In experiments on VMnFeAl (F-43m), the saturation moment per atom is 0.21 μB (quaternary Heusler with Fe/Mn disorder, 3 K, isothermal magnetization). Within vdW-DF2, VMnFeAl (space group F4̄3m, #216) (remark: doubtful) is found to have a net magnetic moment of 0.25 μB/atom.
A sheet of SnGeTe2 was studied in DFT-PBEsol, where its calculated widest gap near the Fermi level equals 0.688 eV and its calculated gap between filled and empty levels equals 0.688 eV.
PbCd₃Se₄ (space group Pm, #6) was studied in DFT (LDA), where its calculated widest gap near the Fermi level equals 0.534 eV and its calculated gap between filled and empty levels equals 0.534 eV.
A neutral Ge vacancy (site 1 of 4) in La2FeGe4 (space group Amm2) (35-atom cell, from the pure elements) was studied in DFT-PBEsol, where its formation energy equals 1.82 eV.
Within HSE12s, a (100)-oriented surface of Ba₂Y₂Bi₂S (space group I4/mmm, #139) (slab thickness = 12.9 Å) is found to have a work function of 2.61 eV.
P substituting for N (next to 1 Al and 3 Ga) in InGa3Al2N6 (space group P31m) (1 in 18) was studied in PBEsol+D3 (remark: doubtful: it includes the strain energy of another functional's geometry), where its substitution energy equals 2.73 eV.
A Te-on-Mg substitution (Te_{Mg}) (4-fold site) in Mg₂SiO₄ (space group Cmc2₁, #36) (on 1 of 20 sublattice sites) was studied in DFT-HSE06, where its lattice constant a equals 2.776 Å, its lattice constant b equals 9.420 Å, its lattice constant c equals 9.526 Å and its change in volume per atom equals 2.910 %.
L12 Fe₃Ni (space group Pm3̄m, #221) was studied in DFT-PBEsol, where its volume equals 10.6 Å³/atom.
Within optPBE-vdW, brannerite UTi₂O₆ is found to have a net magnetic moment of 0.22 μB/atom.
A (100)-oriented surface of Cs₂PtF₄Cl₂ (space group I4/mmm, #139) (slab thickness = 3.5 Å) was studied in DFT (LDA), where its calculated smallest direct gap equals 2.235 eV.
Within BEEF-vdW, a (110)-oriented surface of PdAuIn₂ (space group P4/mmm, #123) (slab thickness = 7.0 Å) (remark: doubtful: the k-mesh, or the interpolation on it, may be too coarse) is found to have a density of states within about 0.2 eV of the Fermi level of 0.410 states/eV per atom.
A (101̄0)-oriented surface of HfZr₂Co₃ (space group P3̄m1, #164) (slab thickness = 11.5 Å) was studied in DFT-r2SCAN (remark: doubtful), where its net magnetic moment equals 0.43 μB/atom.
A (010)-oriented surface of Rh₂AgZn₃ (space group Cmmm, #65) (slab thickness = 19.0 Å) was studied in DFT-r2SCAN, where its mean distance to the nearest neighbour equals 2.576 Å, its distance between the film's outermost nuclei equals 17.40 Å and its shortest distance between two atoms equals 2.518 Å.
A neutral B-on-P antisite (site 2 of 6) in GaAlBP3 (space group P3m1) (48-atom cell, from the pure elements) was studied in DFT-PBEsol, where its formation energy equals 2.96 eV.
Within rev-vdW-DF2, a Bi-on-Ti substitution (Bi_{Ti}) (site 2 of 2) in TaTi₂SnSe₈ (space group P3m1, #156) (with 25% bismuth) is found to have a density of states within about 0.4 eV of the Fermi level of 0.411 states/eV per atom.
Within r²SCAN+D3(BJ)-ATM+SOC, a (010)-oriented surface of Y₆In₅Ga (space group Cmmm, #65) (slab thickness = 15.6 Å) (remark: doubtful: it includes the strain energy of another functional's geometry) is found to have a surface energy of 1.07 J/m2.